Y₂ScNi₉ in R3̄m, P = 6 GPa; DFT-PBEsol; length of lattice vector a: 4.770 angstrom; lattice parameter c: 23.74 angstrom; density: 7.998 g/cm³; nearest-neighbor distance averaged over all atoms: 2.467 angstrom; smallest first-neighbour distance of nickel: 2.365 angstrom; distance from nickel to the furthest atom in its first coordination sphere: 3.067 angstrom
HfSn₃S₇Se in R3m, (0001)-plane biaxial strain: -2.4%; DFT-HSE06; length of lattice vector a: 7.267 angstrom; lattice parameter c: 18.14 angstrom; density: 5.031 g/cm³; nearest-neighbor distance averaged over all atoms: 2.558 angstrom; smallest first-neighbour distance of sulfur: 2.536 angstrom; distance from sulfur to the furthest atom in its first coordination sphere: 2.565 angstrom
ramsdellite TiO2 in Pnma, +2% biaxial strain in the (100) plane; DFT-HSE06; length of lattice vector a: 9.284 angstrom; b: 3.013 angstrom; lattice parameter c: 4.991 angstrom; density: 3.800 g/cm³; nearest-neighbor distance averaged over all atoms: 1.889 angstrom; smallest first-neighbour distance of oxygen: 1.878 angstrom [experiment: TiO2 (Pnma): a = 9.459, b = 2.958, c = 4.902 Å (diffraction, on the paper's own axes); unstrained TiO2 (TiO2-R (ramsdellite), Pnma): density = 3.87 g/cm³]
Sc₅AlGaN₇ in R3m, (0001)-plane biaxial strain: -1%; DFT-r2SCAN; length of lattice vector a: 3.091 angstrom; lattice parameter c: 53.53 angstrom; density: 4.718 g/cm³; nearest-neighbor distance averaged over all atoms: 2.182 angstrom; smallest first-neighbour distance of aluminum: 2.109 angstrom; distance from aluminum to the furthest atom in its first coordination sphere: 2.111 angstrom
PbHg₃S₂Se₂ in Fmm2; DFT-HSE06; length of lattice vector a: 8.612 angstrom; b: 9.081 angstrom; lattice parameter c: 12.25 angstrom; density: 7.149 g/cm³; nearest-neighbor distance averaged over all atoms: 2.636 angstrom
W₂Re₃S₆Se₄ in Cm, P = 4 GPa; r2SCAN+D3(BJ); length of lattice vector a: 15.22 angstrom; b: 3.137 angstrom; lattice parameter c: 11.12 angstrom; density: 8.998 g/cm³; nearest-neighbor distance averaged over all atoms: 2.402 angstrom; smallest first-neighbour distance of selenium: 2.447 angstrom
YLuAl₂O₆ in P3̄m1; DFT-r2SCAN; length of lattice vector a: 3.414 angstrom; lattice parameter c: 11.44 angstrom; density: 5.954 g/cm³; nearest-neighbor distance averaged over all atoms: 1.927 angstrom; smallest first-neighbour distance of aluminum: 1.810 angstrom; distance from aluminum to the furthest atom in its first coordination sphere: 1.971 angstrom
IrPtSi2 in Pmc21; DFT-r2SCAN; length of lattice vector a: 3.546 angstrom; b: 6.047 angstrom; lattice parameter c: 5.459 angstrom; density: 12.58 g/cm³; nearest-neighbor distance averaged over all atoms: 2.403 angstrom
Y₂Pd₅PtSi in Cm; DFT-r2SCAN; length of lattice vector a: 9.836 angstrom; b: 5.687 angstrom; lattice parameter c: 6.506 angstrom; density: 9.824 g/cm³; nearest-neighbor distance averaged over all atoms: 2.493 angstrom; β (conventional cell): 119.9 deg
HfZrTiS₃Se₃ in Cm; r2SCAN+D3(BJ); length of lattice vector a: 18.86 angstrom; b: 3.636 angstrom; lattice parameter c: 5.971 angstrom; density: 5.277 g/cm³; nearest-neighbor distance averaged over all atoms: 2.524 angstrom; β (conventional cell): 90.09 deg
C₂₀H₁₈F₂N₂O₄ in P1̄; rVV10; length of lattice vector a: 7.605 angstrom; b: 10.87 angstrom; lattice parameter c: 11.07 angstrom; density: 1.606 g/cm³; nearest-neighbor distance averaged over all atoms: 1.184 angstrom; smallest first-neighbour distance of oxygen: 1.029 angstrom
WV₃O₈ in Cmmm, (001)-plane biaxial strain: +1%; DFT-r2SCAN; length of lattice vector a: 6.539 angstrom; b: 6.632 angstrom; lattice parameter c: 5.800 angstrom; density: 6.134 g/cm³; nearest-neighbor distance averaged over all atoms: 1.929 angstrom; smallest first-neighbour distance of tungsten: 1.931 angstrom
zinc telluride (ZnTe) in P3̄m1; rev-vdW-DF2; length of lattice vector a: 4.296 angstrom; lattice parameter c: 7.140 angstrom; density: 5.615 g/cm³; nearest-neighbor distance averaged over all atoms: 2.668 angstrom [experiment: ZnTe (zincblende, F-43m): density = 5.639 g/cm³]
Hf₂VCr₂N₅ in R3m; DFT-PBEsol (remark: doubtful); length of lattice vector a: 3.103 angstrom; lattice parameter c: 34.67 angstrom; density: 10.03 g/cm³; nearest-neighbor distance averaged over all atoms: 2.105 angstrom
MnFeCo₂Ni₄ in Pmm2, (001)-plane biaxial strain: -3%; DFT-r2SCAN; length of lattice vector a: 3.405 angstrom; b: 3.460 angstrom; lattice parameter c: 7.386 angstrom; density: 8.844 g/cm³; nearest-neighbor distance averaged over all atoms: 2.427 angstrom; smallest first-neighbour distance of manganese: 2.427 angstrom
ZrIr3Ga2 in P4/mmm, at 5 GPa; DFT-r2SCAN; length of lattice vector a: 2.971 angstrom; lattice parameter c: 10.02 angstrom; density: 15.16 g/cm³; nearest-neighbor distance averaged over all atoms: 2.634 angstrom; average nearest-neighbor distance at the 12-coordinate Zr site: 2.898 angstrom
Fe₃Sn₂ in R3̄m, P = 3 GPa; DFT-PBEsol; length of lattice vector a: 5.212 angstrom; lattice parameter c: 19.22 angstrom; density: 8.922 g/cm³; nearest-neighbor distance averaged over all atoms: 2.550 angstrom; smallest first-neighbour distance of iron: 2.493 angstrom; distance from iron to the furthest atom in its first coordination sphere: 2.730 angstrom [experiment: Fe3Sn2 (R-3m) at ambient pressure: a = 5.34, c = 19.8 Å]
B2 IrAl in Pm3̄m; DFT-r2SCAN; length of lattice vector a: 2.993 angstrom; density: 13.58 g/cm³; nearest-neighbor distance averaged over all atoms: 2.592 angstrom [experiment: a = 2.983 Å (powder), density = 13.709 g/cm³ (X-ray)]
C₂H₆Br₅SeTa in Cmc2₁, (100)-plane biaxial strain: +0.8%; r2SCAN+D3(BJ); length of lattice vector a: 8.432 angstrom; b: 12.38 angstrom; lattice parameter c: 11.54 angstrom; density: 3.802 g/cm³; nearest-neighbor distance averaged over all atoms: 1.699 angstrom; smallest first-neighbour distance of hydrogen: 1.085 angstrom
Cd₂Hg₄S₃Se₃ in P3m1, (0001)-plane biaxial strain: +3.6%; DFT-r2SCAN; length of lattice vector a: 4.432 angstrom; lattice parameter c: 20.27 angstrom; density: 6.550 g/cm³; nearest-neighbor distance averaged over all atoms: 2.619 angstrom; smallest first-neighbour distance of mercury: 2.592 angstrom; distance from mercury to the furthest atom in its first coordination sphere: 2.699 angstrom
Ag₈In₃Sn in R3m, +1% axial strain in the [0001] direction; DFT-r2SCAN; length of lattice vector a: 5.537 angstrom; lattice parameter c: 27.38 angstrom; density: 9.088 g/cm³; nearest-neighbor distance averaged over all atoms: 2.921 angstrom; smallest first-neighbour distance of indium: 3.223 angstrom; distance from indium to the furthest atom in its first coordination sphere: 3.434 angstrom
Cr₂Pd₃Pt₅ in Pm, NSP calculation; DFT-r2SCAN; length of lattice vector a: 6.117 angstrom; b: 3.826 angstrom; lattice parameter c: 6.138 angstrom; density: 16.17 g/cm³; nearest-neighbor distance averaged over all atoms: 2.675 angstrom
TaV2MoO6 in R3, -1.6% biaxial strain in the (0001) plane; DFT-r2SCAN (remark: doubtful); length of lattice vector a: 4.901 angstrom; lattice parameter c: 15.23 angstrom; density: 7.463 g/cm³; nearest-neighbor distance averaged over all atoms: 2.009 angstrom; smallest first-neighbour distance of tantalum: 2.040 angstrom; distance from tantalum to the furthest atom in its first coordination sphere: 2.114 angstrom
Nb4MoGe3 in I4/mcm; DFT-r2SCAN; length of lattice vector a: 10.12 angstrom; lattice parameter c: 5.096 angstrom; density: 8.729 g/cm³; nearest-neighbor distance averaged over all atoms: 2.647 angstrom